Q: What does r2SCAN+rVV10 give for LaAuSi₂ (space group R3̄m) (on the lattice of LaRhSi2)?
A: The calculated bandgap energy is 0.00 eV.

Q: What does hybrid DFT (HSE06) give for Ti₄AsInN₂ (space group P6̄m2) (on the lattice of Ti4AuInN2)?
A: The calculated bandgap energy is 0.00 eV.

Task: estimate the DFT (LDA) result for BaCaF₄ (space group I4₁/amd).
Answer: calculated bandgap energy 6.70 eV

Q: What does TASK give for FrPdO₂ (space group Cmcm)?
A: The calculated bandgap energy is 0.00 eV.

Task: estimate the GAM result for CoCu₄In (space group F4̄3m) (remark: not the ground state).
Answer: calculated bandgap energy 0.00 eV

As measured, unstrained In2Ge2O7 (C2/m) has a band gap of 4.43 eV.
Q: What does DD-RSH-CAM give for thortveitite-type In2Ge2O7 (space group C2/m) (+3.6% shear strain between [100] and [010])?
A: The calculated bandgap energy is 5.63 eV.

Task: estimate the AM05 result for Mg₂ZnO₃ (space group Cc) (-2.4% biaxial strain in the (001) plane).
Answer: calculated bandgap energy 2.58 eV

Task: estimate the DFT (LDA) result for VNiSi (space group C2/m) (on the lattice of TaNiSi).
Answer: calculated bandgap energy 0.00 eV

Q: What does hybrid DFT (HSE06) give for HfIrCuAl (space group Imm2)?
A: The calculated bandgap energy is 0.00 eV.

As measured, Sb2Te2Se (R-3m) has a band gap of 0.34 eV (296 K, optical transmission).
Task: estimate the hybrid DFT (HSE06) result for Sb₂Te₂Se (space group Immm).
Answer: calculated bandgap energy 0.00 eV

Task: estimate the hybrid DFT (HSE06) result for Hf2NiGa (space group P4/mmm).
Answer: calculated bandgap energy 0.00 eV

Experiment gives CuGaS1.5Se0.5 (alloy, I-42d) an optical gap of 2.14 eV (absorption).
Q: What does HSE12s give for Cu₂Ga₂S₃Se (space group Cm)?
A: The calculated bandgap energy is 1.35 eV.

Q: What does hybrid DFT (HSE06) give for Fr₂AgInCl₆ (space group Fm3̄m)?
A: The calculated bandgap energy is 2.47 eV.

Q: What does hybrid DFT (HSE06) give for TaNb₂Mo₂Rh (space group I4mm) (at 4 GPa)?
A: The calculated bandgap energy is 0.00 eV.

Task: estimate the r2SCAN+rVV10 result for Mg₂Zn₂S₃Te (space group Amm2) (at 2 GPa).
Answer: calculated bandgap energy 1.57 eV

Task: estimate the hybrid DFT (HSE06) result for TiNb₂CN₂ (space group I4mm).
Answer: calculated bandgap energy 0.00 eV

Task: estimate the DFT (r2SCAN) result for LiAlS2 (space group P-3m1).
Answer: calculated bandgap energy 3.28 eV

Task: estimate the WC result for BiSbSiO5 (space group Cm).
Answer: calculated bandgap energy 2.52 eV

Q: What does HSE12 give for CsRb₅Cl₂Br₄ (space group C2/m)?
A: The calculated bandgap energy is 5.85 eV.

Task: estimate the RS-DDH result for BaMgTiSe4 (space group P4/nbm).
Answer: calculated bandgap energy 3.35 eV

Q: What does DFT-PBEsol give for MgCu2PbTe4 (space group I-42m)?
A: The calculated bandgap energy is 0.00 eV.

Q: What does GW (G0W0 from r2SCAN) give for CaAs₂O₆ (space group P3̄1m)?
A: The calculated bandgap energy is 6.51 eV.

Q: What does hybrid DFT (HSE06) give for CuInAl₃GaO₈ (space group R3m) (-0.5% biaxial strain in the (0001) plane)?
A: The calculated bandgap energy is 1.51 eV.

Q: What does HSEsol+SOC give for Pb₃GeS₄ (space group R3̄m) (on the lattice of Pb3SnS4)?
A: The calculated bandgap energy is 0.42 eV.

Task: estimate the HISS result for TiMoPtAl₅ (space group Pmm2).
Answer: calculated bandgap energy 0.00 eV

Measurements on unstrained KF (rocksalt, Fm-3m) find a band gap of 10.7 eV.
Task: estimate the HLE16 result for rock salt KF (-1.6% biaxial strain in the (111) plane).
Answer: calculated bandgap energy 8.84 eV

Task: estimate the DFT (LDA) result for Hf3ZrTi2N6 (space group P4/mmm).
Answer: calculated bandgap energy 0.00 eV

Measurements on BeO (P63mc) find a band gap of 10.4 eV.
Task: estimate the hybrid DFT (HSE06) result for BeO (space group F-43m).
Answer: calculated bandgap energy 8.68 eV

Q: What does HSEsol give for MgGaBi (space group F4̄3m)?
A: The calculated bandgap energy is 0.34 eV.

Measurements on unstrained SnTe (rock-salt, Fm-3m) find a band gap of 0.3 eV (0 K, direct).
Task: estimate the DFT-PBEsol result for rock salt SnTe (+3% uniaxial strain along [110], other dimensions held).
Answer: calculated bandgap energy 0.00 eV

In the lab, unstrained GaN (wurtzite, P63mc) shows a band gap of 3.44 eV (300 K).
Q: What does hybrid DFT (HSE06) give for rock salt GaN (+2% uniaxial strain along [001])?
A: The calculated bandgap energy is 1.70 eV.

Task: estimate the r2SCAN+SOC result for MgHf₃N (space group Pm3̄m).
Answer: calculated bandgap energy 0.00 eV